Simulation summary

GW (G0W0@PBE) predicts that ordered Ge0.375Si0.625 (space group Pmm2) (ε_biax = +1.5% in the (001) plane) (remark: doubtful: the step to a band edge, which was taken from another method's bands, may not hold here) has a computed band gap E_g of 0.73 eV. LDA predicts that Al7P3As2Sb2 (space group R3m) has an electron band mass of 0.34 m_0. PBEsol gives Pd2Ge (space group P63/mmc) (pressure: 7.5 GPa) a unit-cell parameter a of 4.230 Å, a c of 5.456 Å, a ρ of 11.22 g/cm3, a mean nearest-neighbour (NN) spacing of 2.537 Å, a minimum first-shell coordination distance d_min of Ge of 2.442 Å and a d_max from Ge to its first coordination shell of 2.797 Å. In the lab, Pd2Ge (Fe2P type, P-62m) at ambient pressure shows a density of 10.69 g/cm³ (X-ray density). PBE gives bcc iron (space group Im-3m) a net magnetic moment μ of 2.19 μ_B/atom. As measured, it has a saturation moment per atom of 2.22 μB (bulk). r²SCAN gives a two-dimensional structure of antimony triiodide a hole effective mass (harmonic mean over directions) of 1.542 m_0. MACE-MPA-0 (machine-learned potential) predicts that Pb2LaNbO6 (space group C2/m) (ε_biax = +0.5% in the (010) plane) has a cell volume per atom of 16.0 Å³/atom. PBEsol predicts that a two-dimensional structure of indium monosulfide has a VBM depth below vacuum of 6.36 eV. PBE gives Fe2Co2Pd3Ni (space group P2/m) a net magnetic moment μ of 1.41 μ_B/atom. optB88-vdW gives yttrium orthoaluminate (space group Pnma) a cell volume per atom of 10.3 Å³/atom. As measured, YAlO3 (P63/mmc) has a volume of 12.34 Å³/atom (diffraction). PBE+U predicts that lithium manganese arsenate (space group Pnma) has an E_form of -2.08 eV per atom. SevenNet-0 (machine-learned potential) gives NaLaHf2O6 (space group I-42m) (ε_biax = +1% in the (110) plane) a cell volume per atom of 13.7 Å³/atom. PET-OMAD-S+D3(BJ) (machine-learned potential) predicts that cubic PbTiO3 (space group Pm-3m) has a cell volume per atom of 11.8 Å³/atom. Experimentally, PbTiO3 (P4mm) has a volume of 12.63 Å³/atom (diffraction).